With PW91, we obtain for CdSn3O4 (space group Pm-3m) a density of states within about 0.2 eV of the Fermi energy of 0.116 states/eV per atom.

With rVV10, we obtain for ordered Si0.5Ge0.25Sn0.25 (space group P3m1, trigonal) a density of states within about 0.2 eV of the Fermi energy of 0.121 states/eV per atom.

With LDA (VWN), we obtain for HfNb3Si4 (space group Pmmm, orthorhombic) (P = 4 GPa) a density of states within about 0.2 eV of the Fermi energy of 0.481 states/eV per atom.

Calculations on SrAu2As2 (space group P4/nmm) with PBEsol yield a density of states within about 0.2 eV of the Fermi energy of 0.373 states/eV per atom.

With PBE, we obtain for ordered Hf0.2Zr0.8N (space group I4/m, tetragonal) a density of states within about 0.2 eV of the Fermi energy of 0.349 states/eV per atom.

Calculations on Cr3Ge (space group Pm-3m, cubic) with LDA yield a density of states within about 0.2 eV of the Fermi energy of 1.447 states/eV per atom.

Calculations on Mo3CrN4 (space group P-6m2, hexagonal) (biaxial ε∥ = -0.8%, (0001) plane) with r²SCAN+SOC yield a density of states within about 0.2 eV of the Fermi energy of 0.488 states/eV per atom, a strain energy of 2.754 meV atom⁻¹ and an average in-plane stress (σxx + σyy)/2 (tensile > 0) of -6.018 GPa.

Calculations on WRe (space group Cmmm) (+1% biaxial strain in the (100) plane) with r²SCAN yield a density of states within about 0.2 eV of the Fermi energy of 0.767 states/eV per atom, a mean Fermi velocity ⟨vF⟩ of 7.217 10⁵ m/s, a strain energy of 4.652 meV atom⁻¹ and an average in-plane stress (σxx + σyy)/2 (tensile > 0) of 4.767 GPa.

With LDA, we obtain for an isolated sheet of MoReTe4 (uniaxial strain of +2.4% parallel to the shortest primitive vector, no Poisson relaxation) a density of states within about 0.2 eV of the Fermi energy of 0.384 states/eV per atom.

Calculations on Cu2MgSnS4 (copper magnesium tin sulfide) (space group P-3m1, trigonal) with r²SCAN yield a density of states within about 0.2 eV of the Fermi energy of 0.613 states/eV per atom.

Calculations on B2 CoGa (space group Pm-3m, cubic) with LDA yield a density of states within about 0.2 eV of the Fermi energy of 0.580 states/eV per atom and a mean Fermi velocity ⟨vF⟩ of 2.874 10⁵ m/s.

With PBE, we obtain for Fe2Co2Au3 (space group I4mm, tetragonal) a density of states within about 0.2 eV of the Fermi energy of 0.997 states/eV per atom, a spin polarization near the Fermi level of -68.50 % and a largest on-site spin moment of 2.837 Bohr magnetons.

With revPBE, we obtain for HfN (hafnium(III) nitride) (space group P6_3/mmc, hexagonal) a density of states within about 0.2 eV of the Fermi energy of 0.365 states/eV per atom and a mean Fermi velocity ⟨vF⟩ of 5.024 10⁵ m/s.

With r²SCAN+rVV10, we obtain for L12 NbRu3 a density of states within about 0.2 eV of the Fermi energy of 1.044 states/eV per atom and a mean Fermi velocity ⟨vF⟩ of 5.182 10⁵ m/s.

With PBEsol, we obtain for Mn2Co3Ni3 (space group P-4m2) (+1% uniaxial strain along [001]) a density of states within about 0.2 eV of the Fermi energy of 1.462 states/eV per atom, a spin polarization near the Fermi level of 17.83 % and a largest on-site spin moment of 2.729 Bohr magnetons.

With r²SCAN, we obtain for CsMn2P2 (space group I4/mmm, tetragonal) a density of states within about 0.2 eV of the Fermi energy of 0.501 states/eV per atom, a spin polarization near the Fermi level of -47.69 % and a largest on-site spin moment of 2.173 Bohr magnetons. When it is measured, the ordered moment is 2.94 μB (for Mn, at 3.5 K, by neutron diffraction, on a powder).

With PBE, we obtain for ordered Ta0.5Nb0.5N (space group P-3m1, trigonal) a density of states within about 0.2 eV of the Fermi energy of 0.203 states/eV per atom.

With LDA, we obtain for Nb2Cd3Sb4 (space group P-43m, cubic) a density of states within about 0.2 eV of the Fermi energy of 0.787 states/eV per atom.

Calculations on AlTaO2Se2 (space group Cmmm) with PBE yield a density of states within about 0.2 eV of the Fermi energy of 0.163 states/eV per atom.

With r²SCAN, we obtain for ordered SnS1.5Se0.5 (space group P3m1, trigonal) (remark: doubtful) a density of states within about 0.2 eV of the Fermi energy of 0.080 states/eV per atom.

Calculations on ZrSiCSn (space group R3m) (on the lattice of PbSiCSn) with vdW-DF-C09 yield a density of states within about 0.2 eV of the Fermi energy of 0.806 states/eV per atom and a mean Fermi velocity ⟨vF⟩ of 2.627 10⁵ m/s.

Calculations on Mg2Zn (space group P-6m2, hexagonal) with BLYP yield a density of states within about 0.2 eV of the Fermi energy of 0.373 states/eV per atom.

With r²SCAN, we obtain for ZrTaSiN (space group R3m, rhombohedral) a density of states within about 0.2 eV of the Fermi energy of 0.231 states/eV per atom and a mean Fermi velocity ⟨vF⟩ of 3.709 10⁵ m/s.

Calculations on RuCoPtSi6 (space group Imm2, orthorhombic) with PBEsol yield a density of states within about 0.2 eV of the Fermi energy of 0.213 states/eV per atom.

Calculations on TiMoTe4 (space group P-6m2, hexagonal) with LDA yield a density of states within about 0.2 eV of the Fermi energy of 0.366 states/eV per atom.

With PBEsol, we obtain for Ta2W2CN3 (space group Cm, monoclinic) a density of states within about 0.2 eV of the Fermi energy of 0.473 states/eV per atom.

With WC, we obtain for ThLa (space group Pm-3m, cubic) a density of states within about 0.2 eV of the Fermi energy of 2.249 states/eV per atom and a mean Fermi velocity ⟨vF⟩ of 3.313 10⁵ m/s.

With PBE, we obtain for Cu3In (space group Pm-3m, cubic) a density of states within about 0.2 eV of the Fermi energy of 0.296 states/eV per atom and a mean Fermi velocity ⟨vF⟩ of 11.50 10⁵ m/s.

Calculations on NbWMoSi6 (space group Fmm2, orthorhombic) (biaxial ε∥ = +2.4%, (001) plane) with r²SCAN yield a density of states within about 0.2 eV of the Fermi energy of 0.285 states/eV per atom and an average in-plane stress (σxx + σyy)/2 (tensile > 0) of 11.49 GPa.

Calculations on Ti3Ta2Co4Cu (space group P4mm, tetragonal) with PBEsol yield a density of states within about 0.2 eV of the Fermi energy of 1.141 states/eV per atom, a spin polarization near the Fermi level of -3.52 % and a largest on-site spin moment of 1.002 Bohr magnetons.

Calculations on ThAu (space group Cmcm, orthorhombic) with LDA (VWN) yield a density of states within about 0.2 eV of the Fermi energy of 1.099 states/eV per atom and a mean Fermi velocity ⟨vF⟩ of 3.155 10⁵ m/s.

With LDA, we obtain for CaAl2Si2 (space group P-3m1, trigonal) a density of states within about 0.2 eV of the Fermi energy of 0.147 states/eV per atom.